| Formula | Space group | Functional | Volume [Å³ per atom] | measured |
|---|---|---|---|---|
| 6H-zinc monosulfide | P6_3mc | Stillinger-Weber (force field) | 19.7 | ZnS (8-layer polytype, P63mc): volume 19.71 Å³/atom (diffraction) |